Computed values

Compound  Symmetry  System  Theory  Remark  Result  experiment
O₂Sr  C2/c, #15  P = 7.5 GPa  DFT-HSE06  -  calculated energy gap 4.56 eV  -
4H-CSi  -  biaxially strained by +1% in the (101̄0) plane  DFT-PBEsol  without LO-TO splitting  highest phonon wavenumber at q = 0 (without LO–TO splitting) 888 cm-1  unstrained CSi (3-layer polytype, F-43m): highest zone-centre phonon = 795 cm⁻¹ (Raman)
Ge4Te7Se  P3m1  -  DFT-PBEsol  -  volume per atom 26.0 Å³ per atom  -
CoFeRhSi  F4̄3m, #216  +1% [001] uniaxial strain  HSE12s  -  magnetization M 1.50 μB/atom  -